Calculated properties

We ran MACE-MPA-0 (machine-learned potential) on As$_5$Nb$_6$P (#189) (constrained to the Mo$_6$As$_5$P lattice) (remark: without LO-TO splitting) and found that its top optical phonon is 409 cm-1.
When CsLuSe$_2$ (#194) is calculated with r²SCAN (remark: without LO-TO splitting), the top optical phonon is 196 cm-1.
Experiment gives unstrained CaF2 (fluorite, Fm-3m) a highest zone-centre phonon of 320 cm⁻¹ (Raman spectroscopy). We ran GGA-PBEsol on α-calcium fluoride ([001], [110] shear strain component = +2.25%) (remark: without LO-TO splitting) and found that its top optical phonon is 321 cm-1.
We ran HSE on InO$_2$P (#166) (remark: without LO-TO splitting) and found that its top optical phonon is 548 cm-1.
When CoIrNb$_2$Si$_4$Zr$_2$ (#21) is calculated with GGA-PBEsol (remark: without LO-TO splitting), the top optical phonon is 522 cm-1.
We ran GGA-PBEsol on GaTiZr$_2$ (#123) (remark: without LO-TO splitting) and found that its top optical phonon is 216 cm-1.
When BeCd$_3$Te$_4$ (#121) is calculated with r²SCAN (remark: without LO-TO splitting), the top optical phonon is 408 cm-1.
We ran GGA-PBEsol on Cu$_2$HfRb$_2$S$_4$ (#21) (uniaxial [001] strain of +1.5%) (remark: without LO-TO splitting) and found that its top optical phonon is 382 cm-1.
When LiCuInAlTe4 (I-4) (+1% uniaxial strain along [110]) is calculated with GGA-PBEsol (remark: without LO-TO splitting), the top optical phonon is 364 cm-1.
When CsCl-type titanium aluminide is calculated with GGA-PBEsol (remark: without LO-TO splitting), the top optical phonon is 324 cm-1.
When delta-NbNi$_3$ is calculated with PET-OMAD-S (machine-learned potential) (remark: without LO-TO splitting), the top optical phonon is 266 cm-1.
We ran SevenNet-0 (machine-learned potential) on AgRbSi$_2$ (#123) (remark: doubtful: it relaxed to a cell whose proportions differ from the given one's by over 8%; without LO-TO splitting) and found that its top optical phonon is 615 cm-1.
When CHf$_5$N$_4$ (#87) (at a pressure of 6 GPa) is calculated with PET-MAD-S 1.6 (machine-learned potential) (remark: without LO-TO splitting), the top optical phonon is 616 cm-1.
In experiments on TiS3 (P21/m), the highest zone-centre phonon is 559 cm⁻¹ (298 K, Ag mode, Raman). When TiS$_3$ (titanium trisulfide) (#63) is calculated with PET-MAD-S 1.6+D3(BJ) (machine-learned potential) (remark: without LO-TO splitting), the top optical phonon is 573 cm-1.
When ScNb2Si (P4/mmm) (on the lattice of ScNb2Al) is calculated with HSE (remark: without LO-TO splitting), the top optical phonon is 318 cm-1.
We ran GGA-PBEsol on CuInNi (#38) (remark: without LO-TO splitting) and found that its top optical phonon is 280 cm-1.
When CuPt$_2$Si (#123) is calculated with GGA-PBEsol (remark: without LO-TO splitting), the top optical phonon is 340 cm-1.
When BaRh2Sb2 (I4/mmm) is calculated with r²SCAN (remark: without LO-TO splitting), the top optical phonon is 216 cm-1.
When Ag$_3$Pd$_2$ (#12) is calculated with r²SCAN (remark: without LO-TO splitting), the top optical phonon is 172 cm-1.
When At$_2$Pb (#186) (uniaxial [11$\bar{2}$0] strain of +2.4%, laterally clamped) is calculated with r²SCAN+rVV10 (remark: without LO-TO splitting), the top optical phonon is 108 cm-1.
We ran rVV10 on AlGaMg$_3$Se$_6$ (#160) (uniaxial [1$\bar{1}$00] strain of +1.5%) (remark: without LO-TO splitting) and found that its top optical phonon is 342 cm-1.
When ordered Cd$_{0.75}$Zn$_{0.25}$S$_{0.75}$Te$_{0.25}$ (#6) is calculated with SevenNet-0 (machine-learned potential) (remark: without LO-TO splitting), the top optical phonon is 251 cm-1.
We ran GGA-PBEsol on ordered In$_{0.25}$Ga$_{0.75}$As (#25) (+1% (010) biaxial strain, out-of-plane dimension fixed) (remark: without LO-TO splitting) and found that its top optical phonon is 254 cm-1.
In experiments on ZnTe (F-43m), the highest zone-centre phonon is 177 cm⁻¹ (zinc blende, single crystal, 300 K, off-resonance Raman). When ZnTe (zinc telluride) is calculated with r²SCAN (remark: without LO-TO splitting), the top optical phonon is 176 cm-1.